Calculated properties

crystal  space group  case  theory  remark  theoretical bandgap energy [eV]  measured
Al2GaP3  Imm2, No. 44  at 2 GPa  vdW-DF3-opt2  -  1.53  -
BiCo2K3O6  C2/m, No. 12  -  TM  not the ground state  0.00  -
YAuTe2  R3m, No. 160  -  LDA (VWN)  -  0.00  -
ZrSe3  P2_1/m, No. 11  -3% biaxial strain in the (001) plane  HSE03+SOC  -  0.30  unstrained ZrSe3 (P21/m): band gap 1.1 eV (single crystal, 295 K, optical absorption)
ScLaSe3  Pnma, No. 62  -  HSE06  -  2.26  -
alpha-GaAgO2  -  -3% biaxial strain in the (0001) plane, other dimensions held  r2SCAN  -  1.15  unstrained GaAgO2 (α, delafossite, R-3m): band gap 2.38 eV
B8P3As4Sb  Pm, No. 6  -  evGW0@r2SCAN  -  1.38  -
PbGaIO6  P312, No. 149  +1% biaxial strain in the (0001) plane  SCAN  -  1.94  -
α-BiB3O6  C2  -  PBE0  -  5.99  band gap 4.55 eV (single crystal)
BaMgPd2Ag2  P-3m1  -  r2SCAN-L  -  0.00  -
B2NP  Pmn2_1, No. 31  -2.25% uniaxial strain along [010]  GFN1-xTB (tight binding)  -  2.11  -
Ga2Al2As3Sb  C2  -2% biaxial strain in the (001) plane  HSE06  -  1.50  -
OsLiCl6  P-1, No. 2  -  M08-SO  -  4.98  -
Bi2O2S  Pnnm, No. 58  -  r2SCAN+D3(BJ)-ATM  -  1.21  -
TlHHfF6  P1  -  TM  -  5.52  -
BAl2N3  Cc  +2% biaxial strain in the (100) plane  PBE0-1/3  -  5.54  -
Ru3Zr2Hf  P4/mmm, No. 123  -4.5% uniaxial strain along [001]  LDA  -  0.00  -
Bi2GaInS2  Cm, No. 8  -  HSEsol+SOC  doubtful: the differences between the cells may be largely numerical noise or rounding  0.43  -
AlAu2Pt  I-4m2, No. 119  -  r2SCAN  -  0.00  -
SnAuSr  P6_3/mmc, No. 194  on the lattice of BaAuSn  WC  doubtful: it relaxed to a cell whose proportions differ from the given one's by over 8%  0.00  -
AlCa2GeP  P2_1/m, No. 11  -  r2SCAN  -  0.27  -
B2AsSb  P-4m2, No. 115  -2.25% uniaxial strain along [001], other dimensions held  PBEsol+SOC  -  0.52  -
SrKI3  Cmcm, No. 63  at 8 GPa  sX-LDA  -  3.83  -
SrCaSnO4  Pmc21  -  evGW0@r2SCAN  -  4.70  -